C6H5Cl3KNO5Ru (P-1): calculated and measured properties

Volume. Calculations give 13.92 Å³/atom with r2SCAN+rVV10. In the lab it is 14.51 Å³/atom (200 K, diffraction).